orthorhombic PrScO3 by BLYP (remark: of the electrons alone, at long wavelengths) => n 2.20, double refraction 0.0578 [experiment: PrScO3 (Pnma): refractive index 2.2 (film, ellipsometry at 400 nm)]
anglesite (PbSO4) by r2SCANh (remark: of the electrons alone, at long wavelengths) => n 1.85, double refraction 0.0190 [experiment: refractive index 1.88 (anglesite, at 589 nm, birefringent), size of the birefringence 0.017 (anglesite, at 589 nm, gamma minus alpha)]
cubic Sc2O3 in No. 206 by DFT (PBEsol) (remark: of the electrons alone, at long wavelengths) => n 2.16, double refraction 0.000 [experiment: refractive index 1.91]
cubic KTaO3 by r2SCAN+D3 (remark: of the electrons alone, at long wavelengths) => n 2.21, double refraction 0.000 [experiment: refractive index 2.24 (cubic, single crystal, at 623 nm)]
corundum-type Mg4Ta2O9 in P-3c1 by r2SCAN meta-GGA (remark: of the electrons alone, at long wavelengths) => n 1.89, double refraction 0.0191
Er-211 (BaEr2CuO5) by revPBE+D3 (remark: of the electrons alone, at long wavelengths) => n 2.52, double refraction 0.506
GdFeO3 in No. 62, r2SCAN-D4 optimized structure by HSE06 hybrid DFT (remark: on the structure from r²SCAN+D4, of the electrons alone, at long wavelengths) => n 2.26, double refraction 0.0403
Ba3Sr2Ti5O15 in C2/m by HSE06 hybrid DFT (remark: of the electrons alone, at long wavelengths) => n 2.30, double refraction 0.00302 [experiment: Ba0.6Sr0.4TiO3 (alloy, Pm-3m): refractive index 2.2 (film, at 790 nm)]
cubic KCoF3, at the r2SCAN-D3 optimized geometry by PBEsol+U (remark: on the structure from r²SCAN+D3, of the electrons alone, at long wavelengths) => n 1.60, double refraction 0.000 [experiment: refractive index 1.475 (at 589 nm)]
Li2MoO4 in No. 148 by HSEsol (remark: of the electrons alone, at long wavelengths) => n 1.65, double refraction 0.00515
Mg4Nb2O9 in No. 165 by DFT (PBE) (remark: of the electrons alone, at long wavelengths) => n 2.01, double refraction 0.0182
double perovskite Sr2YTaO6 by HSE06 hybrid DFT (remark: of the electrons alone, at long wavelengths) => n 1.96, double refraction 0.00898
Ba3V4O13 in C2/c by HSEsol (remark: of the electrons alone, at long wavelengths) => n 1.79, double refraction 0.0456
perovskite BaZrS3 in Pnma by revPBE+D3 (remark: of the electrons alone, at long wavelengths) => n 3.08, double refraction 0.0362
cubic ZnTe by revPBE (remark: of the electrons alone, at long wavelengths) => n 2.99, double refraction 0.000 [experiment: refractive index 2.72 (zincblende, at 2870 nm)]
alpha-GeSe in Pnma by r2SCANh (remark: of the electrons alone, at long wavelengths) => n 3.23, double refraction 0.336 [experiment: refractive index 4.25 (at 589 nm)]
BaHo2ZnO5 in No. 62 by r2SCAN meta-GGA (remark: of the electrons alone, at long wavelengths) => n 2.05, double refraction 0.0197
h-YInO3 by PBE+D3 (remark: of the electrons alone, at long wavelengths) => n 2.11, double refraction 0.0441
tetragonal spinel LiZnNbO4 by RPBE (remark: of the electrons alone, at long wavelengths) => n 2.11, double refraction 0.0662
NaBrO3 in No. 198 by B3LYP (remark: of the electrons alone, at long wavelengths) => n 1.58, double refraction 0.000 [experiment: refractive index 1.661 (cubic, at 347.15 nm)]
alpha-CsCl in Pm-3m by B3LYP (remark: of the electrons alone, at long wavelengths) => n 1.59, double refraction 0.000 [experiment: refractive index 1.619 (extrapolated to infinite wavelength, coordination number 8)]
PbF2 in No. 225 by B3LYP (remark: of the electrons alone, at long wavelengths) => n 1.72, double refraction 0.000 [experiment: refractive index 1.8155 (β, at 404.656 nm, 291.65 K)]
Ba2GdNbO6 in I4/m by DFT (PBE) (remark: of the electrons alone, at long wavelengths) => n 2.23, double refraction 0.0227
CaSnSiO5 in C2/c by BLYP (remark: of the electrons alone, at long wavelengths) => n 1.86, double refraction 0.0504 [experiment: refractive index 1.784 (malayaite, at 589 nm, single value given for biaxial mineral)]
alpha-Na2MoO4 by DFT (PBE) (remark: of the electrons alone, at long wavelengths) => n 1.69, double refraction 0.000 [experiment: refractive index 1.714 (powder, at 589 nm, grain immersion)]
double perovskite Sr2YNbO6 by revPBE (remark: of the electrons alone, at long wavelengths) => n 2.13, double refraction 0.0109
thenardite (Na2SO4), single point on the r2SCAN geometry by r2SCAN with independent particles and r2SCAN's gap, at 589 nm => n 1.56, double refraction 0.0139 [experiment: refractive index 1.484 (orthorhombic), size of the birefringence 0.013 (thenardite)]
CuN3 in No. 88 by r2SCANh (remark: of the electrons alone, at long wavelengths) => n 2.11, double refraction 0.876
8H hexagonal perovskite LiBa4Ta3O12 by DFT (PBEsol) (remark: of the electrons alone, at long wavelengths) => n 2.19, double refraction 0.0667
wurtzite BeO in P63mc, on the r2SCAN+rVV10 structure by r2SCAN meta-GGA (remark: of the electrons alone, at long wavelengths) => n 1.72, double refraction 0.0160 [experiment: refractive index 1.719 (bromellite (wurtzite type), at 589 nm), size of the birefringence 0.015 (bromellite, at 589 nm)]
K2Mo2O7 in No. 2 by HSEsol (remark: of the electrons alone, at long wavelengths) => n 1.74, double refraction 0.192
KTP-type KTiO(AsO4) by DFT (PBEsol) (remark: of the electrons alone, at long wavelengths) => n 1.95, double refraction 0.131 [experiment: size of the birefringence 0.0863 (at 1064 nm)]